First-principles data

Ba2MgB6O12 in R-3, at 1.5 GPa
functional: MACE-MPA-0 (machine-learned potential)
volume: 11.8 Å³ per atom
experimental value: Ba2MgB6O12 (R-3) at ambient pressure: volume 11.57 Å³/atom (293 K, diffraction)

WMoO6 in Imma, orthorhombic, uniaxially strained by +1.5% along [010]
functional: DFT-PBEsol
volume: 14.1 Å³ per atom

Ni2AuSn in Pm-3m
functional: DFT-PBE
volume: 15.0 Å³ per atom

Ba2H3NO6 in P-62m, +2.4% biaxial strain in the (0001) plane
functional: SevenNet-0 (machine-learned potential)
volume: 14.3 Å³ per atom
experimental value: unstrained Ba2H3NO6 (P-62m): volume 13.09 Å³/atom (150 K, diffraction)

Ag4AsF in R-3m
functional: PET-MAD-S 1.6 (machine-learned potential)
volume: 17.3 Å³ per atom

HfTiO4 in P21, monoclinic, uniaxially strained by +2% along [001]
functional: DFT-r2SCAN
volume: 10.7 Å³ per atom

Zr3Mo3C2N4 in P3m1, trigonal
functional: DFT (LDA)
volume: 10.9 Å³ per atom

Sr2TiPbO6 in I4/m, tetragonal
functional: DFT-PBEsol
volume: 13.4 Å³ per atom

InBNAs in P3m1
functional: DFT (LDA)
volume: 15.7 Å³ per atom

InAl3O6 in C2/m, monoclinic
functional: vdW-DF2
volume: 11.7 Å³ per atom

As2O3 in P-3m1, trigonal
functional: DFT-r2SCAN
volume: 11.6 Å³ per atom
experimental value: As2O3 (P21/c): volume 15.30 Å³/atom (diffraction)

Sr2CuTl2O6 in Cmce, orthorhombic
functional: DFT-PBEsol
volume: 14.3 Å³ per atom